Computed values

Crystal & Symmetry & expt. & Theory & Remark & Result \\
\hline
Cs$_{2}$HgTe$_{2}$ & Ibam & - & r2SCAN+rVV10 & - & heat of formation -0.95 eV/atom \\
ilmenite-type MnGeO$_{3}$ & R$\bar{3}$ & - & r2SCAN+U & - & heat of formation -2.00 eV/atom \\
SrCO$_{3}$ & Ama2 & SrCO3 (Pnma): volume 12.76 Å³/atom (diffraction) & r2SCAN & - & mean atomic volume 14.0 Å3/atom \\
KSn$_{2}$SbTe$_{4}$ & C2/m & - & derived from perturbation theory for the dielectric response (r2SCAN) & - & maximum principal refractive index n$_{max}$ 5.02; ⟨Z*⟩(Sb) 7.55 e \\
Sc$_{6}$Ir$_{7}$Al$_{16}$ & Fm$\bar{3}$m & - & r2SCAN & the magnetic order is undecided & net spin moment 0.03 μ_B/atom \\
MgAg$_{7}$ & P4/mmm & - & r2SCAN & - & mass density 9.26 g/cm³; energy relative to competing phases 26 meV atom⁻¹; cohesive energy of the solid 2.76 eV/atom; DOS(E$_{F}$) 0.26 per eV per atom \\
Na4WO5 & P-1 & - & r2SCAN & - & computed electronic band gap 3.93 eV \\
MgH$_{3}$SCl$_{3}$ & R3m & - & r2SCAN & - & heat of formation -0.99 eV/atom \\